platinum digermanide (#58), (010) face, film thickness 15.5 Å | revPBE | DOS within ~0.2 eV of E_F 0.432 states/eV per atom
TiCrC₂ (#166), neutral V_Ti defect, 28-site supercell | DFT-PBEsol | DOS within ~0.4 eV of E_F 0.490 states/eV per atom
Hf₂Zr₂C₃N (#166), (112̄0) face, film thickness 6.5 Å | r²SCAN+rVV10 (remark: doubtful: it includes the strain energy of another functional's geometry) | surface formation energy 3.69 J/m²
GaAlP2 (P3m1), neutral P vacancy (next to 3 Al and 1 Ga), 36-atom cell | DFT-PBEsol (remark: doubtful) | net spin magnetization integrated over the cell 0.250 Bohr magnetons | highest spin magnetic moment among all atomic sites 0.029 Bohr magnetons
ScNbC₂ (#166), -0.5% biaxial epitaxial strain on (0001), i.e. {111} referred to the cubic parent cell | DFT-r2SCAN | DOS within ~0.4 eV of E_F 0.152 states/eV per atom
cubic spinel cadmium indate, neutral V_Cd defect, 28-site supercell | DFT-PBE | mean radial shift ⟨Δr⟩ of the defect's first neighbours (negative if inward) 0.124 Å | largest atomic shift in the host crystal 0.133 Å
Al₂Ga₄P₃As₃ (#1), neutral Ga_Al defect (next to 1 As and 3 P), 36-site supercell | DFT-r2SCAN | mean radial shift ⟨Δr⟩ of the defect's first neighbours (negative if inward) -0.001 Å | largest atomic shift in the host crystal 0.004 Å
ZrTa₂C₃ (#139), (001) face, film thickness 6.8 Å | MACE-MPA-0 (machine-learned potential) | surface formation energy 2.15 J/m²
ordered W₀.₅Mo₀.₅ (#65) | DFT (LDA) | volume per atom 15.3 Å³ per atom
Mg₃F₂Br₄ (#139), (100) face, film thickness 15.7 Å | DFT-PBE | surface formation energy 0.10 J/m²
GeSi2N4 (Pm), neutral Ge vacancy (site 1 of 2), 42-atom cell | DFT-PBEsol (remark: doubtful: the moment doesn't fit the electron count, so bands are partly filled on this k-mesh) | calculated largest gap near E_F 2.998 eV | calculated occupied-unoccupied gap 0.000 eV
B20 cobalt monogermanide (#198), (001) face, film thickness 4.6 Å | PET-OMat-S (machine-learned potential) | surface formation energy 1.24 J/m²
Ba3MgZn2B3O9F3 (R3) | SevenNet-l3i5 (machine-learned potential) | volume per atom 14.2 Å³ per atom
YBi₂SbS₆ (#8), free-standing 2D crystal, layer count 1 | HSE06@PBE (remark: doubtful) | electron affinity 4.59 eV
In2NP (P3m1), (11-20) surface, 7.6 Å film | DFT-PBEsol | surface formation energy 0.48 J/m²
Co₃Al₈ (#12) | SevenNet-0 (machine-learned potential) | bulk elastic modulus 125 GPa
diamond-cubic Ge (Fd-3m), (110) surface, 10.0 Å film, hydrogen-capped | DFT-PBEsol | surface formation energy with respect to the bulk and H₂ molecules 0.377 J/m²
TaSi₄C₅ (#160), neutral V_C defect (site 2 of 5), 40-site supercell | DFT-r2SCAN | DOS within ~0.4 eV of E_F 0.156 states/eV per atom
Zr₂CN (#123) | DFT-PBE (remark: doubtful: it includes the strain energy of another functional's geometry) | ΔE_mix vs. Fm3̄m ZrN and Fm3̄m ZrC -48.61 meV per atom
indium nitride (#216) | DFT-PBEsol | volume per atom 15.4 Å³ per atom [experiment: InN (P63mc): volume 15.39 Å³/atom (diffraction)]
rhombohedral antimony, Ge_Sb defect, 6.25% Ge doping | DFT-PBE | lattice parameter a 4.315 Å | cell parameter along the c axis 11.59 Å | avg. dopant–NN distance (3 neighbors) 2.807 Å | relative change in volume per atom -1.998 %
Mo₃Se₂S₄ (#1), free-standing 2D crystal, layer count 1 | SevenNet-l3i5+D3(BJ) (machine-learned potential) | ΔH_f -0.80 eV atom⁻¹
Ta2WMoS8 (Pmm2), neutral O interstitial, 24-atom cell, from the pure elements | DFT-PBE (remark: doubtful: it includes the strain energy of another functional's geometry) | defect formation enthalpy ΔH_f -0.18 eV
In₃P₂Sb (#44), (010) face, film thickness 13.1 Å | PET-OMat-S (machine-learned potential) | surface formation energy 0.56 J/m²